| crystal | space group | system | method | result | experimental value |
|---|---|---|---|---|---|
| Cu4CoIrMoW | Amm2, no. 38 | biaxial ε_∥ = -0.5%, (001) plane | PET-OMat-S (machine-learned potential) | mean atomic volume 13.1 Å³/atom | - |
| MoW3Te8 | Pmm2, no. 25 | biaxial ε_∥ = +1.5%, (010) plane | rev-vdW-DF2 | length of lattice vector a 3.589 Å; b-axis lattice constant 13.99 Å; lattice parameter c 6.217 Å; density 8.875 g/cm^3; mean nearest-neighbor separation 2.744 Å; minimum first-shell coordination distance d_min of Mo 2.742 Å | - |
| Ca2CuSbO4 | P4/mmm | - | LDA | near-Fermi-level density of states (DOS, window half-width ≈ 0.2 eV) 0.214 states/eV per atom | - |
| Zr2Ag | I4/mmm, no. 139 | lattice parameters set to CuZr2 values | LDA | near-Fermi-level density of states (DOS, window half-width ≈ 0.2 eV) 0.558 states/eV per atom; mean Fermi speed 4.628 10⁵ m/s | - |
| AlGa2P3 | P3m1, no. 156 | - | PET-OMat-S (machine-learned potential) | elastic tensor component C44 43.50 GPa | - |
| strontium dihydride | Pnma, no. 62 | lattice parameters set to BaH2 values | r²SCAN | bulk modulus B 12 GPa | SrH2 (P63/mmc): bulk modulus = 42.4 GPa (extrapolated to zero pressure from above about 7 GPa, at room temperature, by x-ray diffraction under compression, on a powder) |
| CdSe2 | Pa-3, no. 205 | lattice parameters set to CuSe2 values | PBEsol | mean nearest-neighbor separation 2.375 Å; average nearest-neighbor distance at the 6-coordinate Cd site 2.542 Å | - |
| In2Ga3AlAs6 | Cm | -1% uniaxial strain along [100] | PBEsol | mean atomic volume 24.4 Å³/atom | - |